DFT results

## BaCuInF$_{7}$ [C2/c]
r2SCAN+U results
ρ: 5.25 g/cm3
E$_{compound}$ − E$_{competing}$ phases: 10 meV/atom

## Ca2SnSiTe6 [P-1]
r2SCAN meta-GGA results
computed band-gap energy: 0.62 eV

## AuGeP [Cc]
derived from AFQMC on cohesion (with the RPA's size correction) results
electron correlation contribution to the cohesive energy: 2.32 eV atom⁻¹

## Fr$_{4}$SnTe$_{4}$ [I$\bar{4}$2m]
r2SCAN+rVV10 results
formation energy: -0.99 eV atom⁻¹

## MgNiMnO$_{4}$ [Cmmm]
r2SCAN+U results
largest atomic magnetic moment: 2.66 μB
magnetisation μ$_{0M}$: 0.00 T
min(E$_{non}$-FM) − E$_{FM}$: -25 meV per magnetic atom

## Ca$_{2}$La$_{4}$Ni$_{3}$N$_{6}$ [Immm]
r2SCAN meta-GGA results
highest Γ-point phonon frequency without LO–TO splitting: 634 cm^-1

## SrZnTe2 [P212121]
r2SCAN meta-GGA results
V/N: 36.7 Å³/atom

## In$_{4}$WO$_{5}$ [P2/c]
r2SCAN meta-GGA results
ρ: 7.45 g/cm3
E$_{compound}$ − E$_{competing}$ phases: 46 meV/atom
atomisation energy per atom: 4.69 eV atom⁻¹
N(E$_{F}$): 0.13 per eV per atom

## Zr2TiN2 [C2/m]
linear response in r2SCAN results
e-ph coupling parameter λ from the r²SCAN meta-GGA: 0.34

## Zr3MnC [P4/nmm]
r2SCAN meta-GGA results
magnetic moment: 0.00 μB per atom

## Ag$_{2}$TaNbTe$_{5}$ [Cmc2$_{1}$]
r2SCAN+rVV10 results
V/N: 24.4 Å³/atom

## Mg2Nb2VO8 [C2/c]
r2SCAN+U results
magnetic moment: 0.00 μB per atom

## Ta$_{7}$Si [C2/m]
r2SCAN meta-GGA results
V/N: 17.5 Å³/atom

## PbVO3 [P4mm]
r2SCAN meta-GGA results
V/N: 13.7 Å³/atom
experiment: volume 13.45 Å³/atom (90 K, diffraction)

## ScZn$_{2}$Ga [Pnma]
r2SCAN meta-GGA results
ρ: 6.22 g/cm3
E$_{compound}$ − E$_{competing}$ phases: 24 meV/atom
atomisation energy per atom: 2.90 eV atom⁻¹
N(E$_{F}$): 0.22 per eV per atom

## (0001)-oriented LiMgCr$_{6}$GaC$_{3}$ surface [P312]
r2SCAN meta-GGA results
specific surface energy: 1.25 J m-2

## Ni$_{4}$BiAs$_{3}$ [Cmcm]
r2SCAN meta-GGA results
compression modulus: 129 GPa

## Os$_{5}$Ir$_{2}$B$_{7}$ [P$\bar{6}$m2]
r2SCAN meta-GGA results
formation energy: -0.24 eV atom⁻¹

## Co$_{3}$Pd$_{3}$GeSi$_{2}$ [P$\bar{6}$2m]
r2SCAN meta-GGA results
shear modulus μ: 65 GPa
tensile modulus: 174 GPa

## InVO3 [P4mm]
r2SCAN+U results
magnetic moment: 0.00 μB per atom

## SrMg [Cmcm]
the learned potential PET-MAD, at its own relaxed structure and not DFT's results
equilibrium volume predicted by a machine-learned interatomic potential: 38.76 Å³/atom
E$_{f}$ (MLIP energies, MLIP-relaxed geometries): -0.013 eV atom⁻¹
energy relative to competing phases from a machine-learning potential at its own optimized geometries: 82 meV/atom

## Cr2IrSe5 [C2/m]
r2SCAN+rVV10 results
remark: the magnetic order is undecided
largest atomic magnetic moment: 2.88 μB
magnetisation μ$_{0M}$: 0.00 T
absolute spin polarisation at the Fermi level: 0.00 %
min(E$_{non}$-FM) − E$_{FM}$: -4 meV per magnetic atom

## SrFeAlGe$_{2}$ [P3m1]
r2SCAN meta-GGA results
V/N: 22.4 Å³/atom

## La$_{2}$MgSiO$_{6}$ [R$\bar{3}$]
r2SCAN meta-GGA results
magnetic moment: 0.00 μB per atom